At the evGW0@PBEsol level, ordered Sn0.375Ge0.625Se (No. 8) shows a calculated energy gap of 1.1 eV. According to HSE03, the (100) face of gallium tantalum oxide GaTaO4 (No. 12) (18.0 Å slab) has a calculated energy gap of 3.0 eV. Experimentally, bulk GaTaO4 (P2/c) has a band gap of 4.61 eV (powder, diffuse reflectance). According to HISS, the scandium gallium aluminum nitride Sc2GaAlN4 (No. 12) has a calculated energy gap of 3.0 eV. According to r2SCAN, the (100) surface of MgAg2TiS4 (I-4) (11.3 Å film) has a calculated energy gap of 1.5 eV. According to r2SCAN, the (110) face of CoPd2Al3 intermetallic (No. 123) (6.2 Å slab) has a calculated energy gap of 0.0 eV. At the r2SCAN level, the (001) face of yttrium tungsten nitride YWN3 (No. 63) (12.0 Å slab) shows a calculated energy gap of 1.8 eV. At the GAM level, the scandium titanium nitride Sc3Ti2N4 (No. 12) shows a calculated energy gap of 0.0 eV. At the r2SCAN level, the (110) face of Cr2FeAl intermetallic (No. 216) (4.0 Å slab) (remark: doubtful) shows a calculated energy gap of 0.0 eV. At the SCAN level, the beryllium mercury lead sulfide BeHg2PbS4 (No. 111) shows a calculated energy gap of 0.3 eV. According to HSE06, the (10-10) face of scandium silver telluride Sc6AgTe2 (No. 189) (6.7 Å slab) has a calculated energy gap of 0.0 eV. At the PBEsol level, the (001) face of zirconium tantalum nitride ZrTaN3 (No. 62) (12.0 Å slab) shows a calculated energy gap of 0.3 eV. According to PBEsol, the (100) surface of Sr2Cu3O5 (Cmmm) (3.9 Å film) has a calculated energy gap of 0.0 eV. According to HSE06, FeCu2Al4 intermetallic (No. 139) has a calculated energy gap of 0.0 eV. According to r2SCAN, AuZnAg2Rh2Y6Mg6 (No. 174) has a calculated energy gap of 0.0 eV. At the r²SCAN+SOC level, the (110) face of NbRu2RhAl2 intermetallic (No. 99) (6.5 Å slab) shows a calculated energy gap of 0.0 eV. At the HSE06 level, LaRhPdIn2 (P4/nmm) shows a calculated energy gap of 0.0 eV.